When Al3AsSe3 (Amm2) is calculated with r2SCAN+rVV10, the density is 3.87 g/cm^3 and the cohesive energy E_c is 4.07 eV/atom. We ran r2SCAN+rVV10 on RbAsH2 (Amm2, no. 38) and found that its density is 3.24 g/cm^3 and its cohesive energy E_c is 2.44 eV/atom. When NaIn2 (Cmcm, no. 63) is calculated with r2SCAN meta-GGA, the ρ(300 K) for 8 nm × 8 nm wire from r2SCAN is 34.4 μΩ cm. When Ag2PbHgCl6 (R-3, no. 148) (NM calculation) is calculated with r2SCAN+rVV10, the computed bandgap energy is 2.28 eV. When NaTlO2 (R-3m, no. 166) (temperature: 300) is calculated with Boltzmann equation in PET-MAD (on a structure that the potential relaxed and DFT didn't), the phonon mean free path at 50% cumulative lattice thermal conductivity at 300 K (BTE, machine-learning potential) is 18.5 nm. When PdTeBr (P42/mmc, no. 131) is calculated with r2SCAN+rVV10, the spectral width of the transparent region above the lowest plasmon frequency is 0.00 eV, the bandwidth of hyperbolic dispersion is 1.27 eV, the chroma in the L*a*b* color space is 7, the CIELAB lightness is 78, the a* is 1 and the b* (yellowness/blueness) is 7. When AgCdVO4 (I-4) is calculated with r2SCAN meta-GGA, the volume is 16.9 Å³/atom. When AgCdVO4 (Pnma) is measured, the volume is 13.29 Å³/atom (diffraction). When HfSn2SeS5 (P3m1) is calculated with r2SCAN+rVV10, the average electron effective mass is 0.55 mₑ. When Co2NiSi6 (P-3m1, no. 164) is calculated with r2SCAN meta-GGA, the ΔH_f is -0.42 eV/atom. When Sr3SnSe2S2 (Fmm2, no. 42) is calculated with a calculation of effective masses (r2SCAN on HSE06's structure, without spin-orbit coupling), the smallest principal effective mass of holes is 0.14 mₑ, the maximum eigenvalue of the hole effective-mass tensor is 9.01 mₑ, the VB1–VB2 splitting at the VBM is 1.98 eV, the minimum energy separation to the next conduction band for states near the CBM is 0.03 eV, the minimum VB1–VB2 splitting over states near the VBM is 1.86 eV and the energy separation between the CBM and the opposite-spin conduction band edge is 0.00 eV. When Au3Cd (I4/mmm, no. 139) is calculated with r2SCAN meta-GGA, the volume is 18.0 Å³/atom. Experimentally, Au3Cd (P4/mmm) has a volume of 17.46 Å³/atom (diffraction). We ran r2SCAN meta-GGA on Ba6Ge (P-31m, no. 162) and found that its density is 3.42 g/cm^3, its cohesive energy E_c is 2.48 eV/atom and its electronic density of states at the Fermi level N(E_F) is 1.19 per eV per atom.